Computed values

Cs₂ZnGeTe₄ (space group I4̄2m, no. 121)
functional: r²SCAN
remark: without LO-TO splitting
highest Γ-point phonon frequency: 230 cm^-1

Mg₃SSeTe (space group Cm, no. 8)
functional: r²SCAN
remark: without LO-TO splitting
highest Γ-point phonon frequency: 329 cm^-1

Al₂InGaPSb₃ (space group Amm2, no. 38)
functional: PET-MAD-S 1.6 (machine-learned potential)
remark: without LO-TO splitting
highest Γ-point phonon frequency: 349 cm^-1

VTe₂ (space group R3m, no. 160)
functional: r²SCAN+rVV10
remark: without LO-TO splitting
highest Γ-point phonon frequency: 295 cm^-1

PbSnS2 (space group P4/mmm)
functional: GGA-PBEsol
remark: without LO-TO splitting
highest Γ-point phonon frequency: 134 cm^-1

KSc₂F₇ (space group Cmmm, no. 65)
functional: GGA-PBEsol
remark: without LO-TO splitting
highest Γ-point phonon frequency: 532 cm^-1

CdInGaSe₂Te₂ (space group C2, no. 5), -2.4% strain applied along the [001] axis
functional: GGA-PBEsol
remark: without LO-TO splitting
highest Γ-point phonon frequency: 234 cm^-1

NbAl₂C₂ (space group R3̄m, no. 166)
functional: r²SCAN
remark: without LO-TO splitting
highest Γ-point phonon frequency: 614 cm^-1

W₂N (space group P6₃/mmc, no. 194)
functional: WC
remark: without LO-TO splitting
highest Γ-point phonon frequency: 575 cm^-1

Mg2CdI6 (space group C2/m)
functional: PET-OMat-S+D3(BJ) (machine-learned potential)
remark: without LO-TO splitting
highest Γ-point phonon frequency: 245 cm^-1

POFCl₂ (space group P2₁/c, no. 14)
functional: r²SCAN+D3(BJ)
remark: without LO-TO splitting
highest Γ-point phonon frequency: 1326 cm^-1

CdHg₄S₂Se₃ (space group Imm2, no. 44)
functional: r²SCAN
remark: without LO-TO splitting
highest Γ-point phonon frequency: 251 cm^-1

AgLi₄NBr₂ (space group R3̄m, no. 166)
functional: MACE-MPA-0 (machine-learned potential)
remark: without LO-TO splitting
highest Γ-point phonon frequency: 594 cm^-1

rhombohedral Al₄C₃, under biaxial strain of +2% in the (101̄0) plane
functional: r²SCAN
remark: without LO-TO splitting
highest Γ-point phonon frequency: 835 cm^-1
experimental value: Al4C3 (R-3m): highest zone-centre phonon = 864 cm⁻¹ (the highest of six Raman-active modes, at room temperature, by Raman spectroscopy, on a powder)

IrGe (space group P4/nmm, no. 129)
functional: MACE-MPA-0 (machine-learned potential)
remark: without LO-TO splitting
highest Γ-point phonon frequency: 196 cm^-1

Ba₂Pb₂As₂O (space group I4/mmm, no. 139)
functional: r²SCAN
remark: without LO-TO splitting
highest Γ-point phonon frequency: 208 cm^-1